DFT results

Calculations on Al<sub>3</sub>AsSb<sub>2</sub> (space group P3m1) with r²SCAN yield a CBM effective mass of 0.13 mₑ.

Calculations on SrCaRh<sub>3</sub>Mg intermetallic (space group R3m) with TPSS (remark: doubtful: the average over energy may be far from the value at the Fermi level itself, and can even change the other way) yield a density of states within about 0.4 eV of the Fermi energy of 0.907 states/eV per atom.

Calculations on indium manganese gallium fluoride (InMnGaF<sub>6</sub>) (space group P312) with r²SCAN (remark: without LO-TO splitting) yield a highest optical phonon frequency at Γ of 507 1/cm.

Calculations on lanthanum silver silicide (La<sub>2</sub>AgSi<sub>3</sub>) (space group P-6m2) with PBEsol yield a C33 of 119.4 GPa, a C44 of 59.13 GPa, an isotropically averaged Drude plasma energy of 3.699 eV, an in-plane Drude plasma frequency of 4.335 eV, an intraband plasma frequency ω<sub>p</sub> (E ∥ c) of 1.861 eV and a directionally averaged resistivity–mean free path product of 16.75 10⁻¹⁶ Ω m².

Calculations on TiNb<sub>2</sub>Sn intermetallic (space group Ama2) with PBEsol+DMFT yield a largest lasting magnetic moment of any d shell in the paramagnetic regime of 0.306 μ_B, a maximum instantaneous local moment of a d shell of 1.768 μ_B and a quasiparticle mass enhancement factor m*/m<sub>b</sub> of 1.202.

As measured, TaSiAs (P4/nmm) has a volume of 16.03 Å³/atom (diffraction). With r²SCAN, we obtain for TaSiAs (space group P4/nmm) a volume per atom of 16.1 Å^3/atom.

Calculations on AlB2-type CrB2 (space group P6/mmm) with r²SCAN yield a lowest optical-branch frequency at the BZ center (negative for an imaginary mode) of 421.9 1/cm.

With vdW-DF-C09, we obtain for Zr<sub>3</sub>Te<sub>2</sub>Se (space group R32) a Debye temperature from elastic wave velocities of 342.3 K.

With PBEsol, we obtain for TaAgCo<sub>2</sub> intermetallic (space group P4/mmm) (lattice parameters set to TaAgAl<sub>2</sub> values) a bulk resistivity × MFP, basal plane of 6.454 10⁻¹⁶ Ω m² and a ρλ along the c-axis of 12.99 10⁻¹⁶ Ω m².

Calculations on Lu2HfZrN2O4 (space group C2) with PBEsol (remark: without LO-TO splitting) yield a highest optical phonon frequency at Γ of 833 1/cm.

Calculations on Ti6Al2O (space group Fm-3m) (on the lattice of Ti6Ga2O) with LDA yield a calculated energy gap of 0.00 eV.

With PBEsol, we obtain for LiAgB<sub>2</sub>Te<sub>4</sub> (space group I-4) a hole conductivity effective mass (directional harmonic mean) of 0.317 mₑ, a G<sub>Hill</sub> of 22.01 GPa, a Young's modulus (Voigt–Reuss–Hill average) of 58.27 GPa, a C11 of 84.26 GPa and a C12 of 38.04 GPa.

Experimentally, SrFeO3 (Pm-3m) has an ordered moment of 2.7 μB (cubic perovskite, for Fe, 77 K, stoichiometric, helical order). Calculations on perovskite strontium ferrate(IV) with vdW-DF yield a density of states within about 0.2 eV of the Fermi energy of 0.232 states/eV per atom, a spin polarization near the Fermi level of -23.96 % and a maximum atom-resolved spin moment of 2.953 μ_B.

With PBEsol+DMFT, we obtain for NiPtF6 (space group R-3) (+1.5% biaxial strain in the (10-10) plane) a largest lasting magnetic moment of any d shell in the paramagnetic regime of 1.918 μ_B and a maximum instantaneous local moment of a d shell of 1.942 μ_B.

With HSE06, we obtain for ordered Hf<sub>0.5</sub>Ti<sub>0.5</sub>B<sub>2</sub> (space group Pmmm) a ΔH<sub>f</sub> of -1.09 eV per atom.

Calculations on Cu3ZnGa2 (space group P4/mmm) with HSE06 yield a ΔH<sub>f</sub> of -0.08 eV per atom.

Calculations on ordered Sn<sub>0.25</sub>Ge<sub>0.75</sub> (space group P-4m2) (+1.12% shear deformation between [110] and [001]) with GFN1-xTB (tight binding) yield an E<sub>strain</sub> of 0.342 meV per atom and a σ<sub>shear</sub> of 0.359 GPa.

With HSE06, we obtain for ordered Ga<sub>0.25</sub>Al<sub>0.75</sub>As<sub>0.25</sub>Sb<sub>0.75</sub> (space group Amm2) (remark: without LO-TO splitting) a highest optical phonon frequency at Γ of 355 1/cm.

Measurements on SiO2 (P3221) at ambient pressure find a volume of 13.03 Å³/atom (diffraction). Calculations on pyrite-type SiO2 (space group Pa-3) (at 3 GPa) with AM05 yield a volume per atom of 7.3 Å^3/atom.

With rVV10, we obtain for Sn3WS2Se3 (space group P3m1) a ΔH<sub>f</sub> of -0.14 eV per atom.

Calculations on Ag<sub>3</sub>NbS<sub>3</sub>Se (space group R3m) with r²SCAN+SOC yield a volume per atom of 28.1 Å^3/atom.

Calculations on lanthanum cobalt tin silicide (LaCo<sub>2</sub>SnSi) (space group I4mm) with LDA yield a calculated energy gap of 0.00 eV.

In the lab, InSe (R3m) shows a band gap of 1.32 eV (rhombohedral, indirect). Calculations on γ-InSe (space group R3m) with evGW0@r²SCAN yield a calculated energy gap of 1.38 eV.

Calculations on In4Ga2As3Sb3 (space group P3m1) (-0.5% uniaxial strain along [1-100]) with PBEsol yield a calculated energy gap of 0.00 eV.